Computed values

Formula  Space group  System  experiment  Method  Result
stannite SnHgCu₂Se₄  I-42m  -1.2% equibiaxial strain in (001)  unstrained SnHgCu2Se4 (tetragonal, I-42m): band gap = 0.17 eV  vdW-DF2  calculated VBM–CBM gap 0.00 eV
MnV₁₁  Immm  -  -  PET-OMat-S (machine-learned potential)  Voigt–Reuss–Hill shear modulus 19.76 GPa; E_VRH 57.18 GPa; Voigt-Reuss-Hill Poisson ratio ν_VRH 0.447; aggregate compressional wave velocity V_P 5.623 km/s; polycrystalline transverse sound velocity 1.746 km/s; elastic Debye temperature θ_D 251.0 K
Co₁₀MoAl  R-3  -  -  SevenNet-l3i5 (machine-learned potential)  volume 11.3 Å³ per atom
mercury thioindate (HgIn₂S₄)  I-4  -  HgIn2S4 (Fd-3m): volume = 22.57 Å³/atom (diffraction)  PBEsol  volume 25.3 Å³ per atom
AgCu₇  P-6m2  +0.75% equibiaxial strain in (10-10)  -  TASK  density of states within about 0.2 eV of the Fermi energy 0.308 states/eV per atom
Ti₂SiWC₄  P3m1  -  -  HSE06  density of states within about 0.2 eV of the Fermi energy 0.197 states/eV per atom
Mg2ZnHgSSe3  Pm  at 2 GPa  -  PBEsol  hole conductivity effective mass (directional harmonic mean) 0.262 m0
Lu₃CP  Cmcm  -  -  r2SCAN+SOC  density of states within about 0.2 eV of the Fermi energy 0.644 states/eV per atom
Pb₂Cd₂Se₃Te  P3m1  in the Cd₂Hg₂Se₃Te lattice  -  PBE0  calculated VBM–CBM gap 1.84 eV
Pb₂HgMgP₄  I-4  in the MgHgSn₂P₄ lattice  -  r²SCAN  calculated minimum direct energy gap 0.194 eV
C₂H₄Sb₄  Cc  P = 4.5 GPa  -  r2SCAN+D3(BJ)+SOC  calculated VBM–CBM gap 0.00 eV
V₆TaZr  Amm2  -  -  HSE06  E_form 0.12 eV atom⁻¹